{"formula": "wurtzite BAs", "sg": "P63mc", "xc": "GGA-PBE", "volume [Å³ per atom]": 14.0, "observed": "BAs (F-43m): volume = 13.63 Å³/atom (diffraction)"}
{"formula": "KCNSe", "sg": "Pbcm", "xc": "r²SCAN", "mean electron mass [electron masses]": 0.84}
{"formula": "KYCr2O6", "sg": "P4/mmm", "xc": "GGA-PBE", "density of states at the Fermi level [states/eV per atom]": 0.356, "spin polarisation near the Fermi level [%]": 100, "largest spin moment on one atom [μB]": 1.570}
{"formula": "BaSnO2", "sg": "P4mm", "xc": "GW (G0W0@PBE)", "calculated band gap [eV]": 1.69}
{"formula": "3R-molybdenum disulfide", "case": "P = 1 GPa", "xc": "HSE06@PBE", "calculated band gap [eV]": 1.17}
{"formula": "CdTiH3F3", "sg": "Pmmm", "xc": "GGA-PBEsol", "density of states within about 0.2 eV of the Fermi level [states/eV per atom]": 0.125, "spin polarisation near the Fermi level [%]": 61.26, "largest spin moment on one atom [μB]": 0.325}
{"formula": "SnGeSeTe", "sg": "R3m", "xc": "optB88-vdW", "volume [Å³ per atom]": 29.7}
{"formula": "Sr3ZrTi2O9", "sg": "P-3m1", "case": "(11-20) in-plane biaxial strain of +1.5%, no out-of-plane cell relaxation", "xc": "GGA-PBEsol", "mean distance to the nearest neighbour [Å]": 2.131, "shortest distance from Sr to its first shell of neighbours [Å]": 2.759, "longest distance from Sr to its first shell of neighbours [Å]": 2.977}
{"formula": "Cu3Au-type ZrIr3", "case": "+1% (001) biaxial strain", "xc": "GGA-PBE", "volume [Å³ per atom]": 15.9, "observed": "unstrained ZrIr3 (Pm-3m): volume = 15.29 Å³/atom (diffraction)"}
{"formula": "Si5CGe4", "sg": "Imm2", "case": "+1.5% (001) biaxial strain", "xc": "GGA-PBEsol", "lattice constant a [Å]": 3.788, "lattice constant b [Å]": 19.11, "lattice constant c [Å]": 5.202, "density [g/cm³]": 3.906, "mean distance to the nearest neighbour [Å]": 2.211, "shortest distance from Si to its first shell of neighbours [Å]": 1.915}
{"formula": "CuSnO2", "sg": "P4mm", "case": "ε = +3% along [100], all other strain components zero", "xc": "PBE+D3(BJ)", "density of states within about 0.2 eV of the Fermi level [states/eV per atom]": 0.495, "mean Fermi velocity [10⁵ m/s]": 3.016, "uniaxial stress, positive in tension [GPa]": 4.303}
{"formula": "copper gallium oxide", "sg": "R3m", "case": "+1.2% (10-10) biaxial strain", "xc": "PBE+D3(BJ)", "calculated band gap [eV]": 0.00, "observed": "unstrained CuGaO2 (delafossite): optical gap = 3.6 eV (direct absorption edge)"}
{"formula": "LaInAs", "sg": "I41md", "xc": "PET-OMat-S (machine-learned potential)", "volume [Å³ per atom]": 28.5}
{"formula": "Cs3RbLi2In2Cl12", "sg": "R3m", "xc": "r2SCAN+rVV10", "calculated smallest direct gap [eV]": 3.970}
{"formula": "Sc2GeHfO7", "sg": "Cm", "xc": "vdW-DF-cx", "volume [Å³ per atom]": 13.5}
{"formula": "GaAlN2", "sg": "P4/mmm", "case": "uniaxial strain ε = -3% along [001]", "xc": "MS2", "calculated band gap [eV]": 1.33}
{"formula": "iron monoboride", "sg": "Pnma", "xc": "WC", "net moment [μB per atom]": 0.55, "observed": "saturation moment per atom = 0.56 μB (extrapolated to 0 K)"}
{"formula": "SrAl2TiO6", "sg": "P4/mmm", "case": "fixed SrAl2HfO6 cell", "xc": "revTPSS", "hole mass (harmonic mean over directions) [m_e]": 0.614}
{"formula": "NbCo2Al", "sg": "P4/mmm", "xc": "GGA-PBE", "density of states within about 0.2 eV of the Fermi level [states/eV per atom]": 0.747, "mean Fermi velocity [10⁵ m/s]": 3.778, "shear modulus (Hill average) [GPa]": 91.78, "Young's modulus (Hill average) [GPa]": 237.8, "elastic constant C11 [GPa]": 305.4, "elastic constant C12 [GPa]": 130.6}
{"formula": "BeZnS2", "sg": "R3m", "case": "+1% (0001) biaxial strain", "xc": "PBE+U", "volume [Å³ per atom]": 17.6}
{"formula": "LiAgGa2S4", "sg": "I-42m", "case": "-1.2% (001) biaxial strain", "xc": "PET-OMat-S+D3(BJ) (machine-learned potential)", "volume [Å³ per atom]": 20.0}
{"formula": "In3Ga2AlN6", "sg": "P3m1", "xc": "GGA-PBE", "volume [Å³ per atom]": 13.9}
{"formula": "Mg3Sb2", "sg": "P-3m1", "case": "on the lattice of Mg3Bi2", "xc": "DFT-LDA", "shear modulus (Hill average) [GPa]": 13.20, "Young's modulus (Hill average) [GPa]": 35.14, "elastic constant C11 [GPa]": 66.34, "elastic constant C12 [GPa]": 30.56, "elastic constant C13 [GPa]": 14.01, "elastic constant C33 [GPa]": 64.48, "observed": "unstrained Mg3Sb2 (P-3m1): shear modulus = 15.7 GPa (resonant ultrasound spectroscopy), Young's modulus = 41 GPa (approximate value)"}
{"formula": "ThTi2O6", "sg": "C2/c", "xc": "r²SCAN", "calculated smallest direct gap [eV]": 3.795}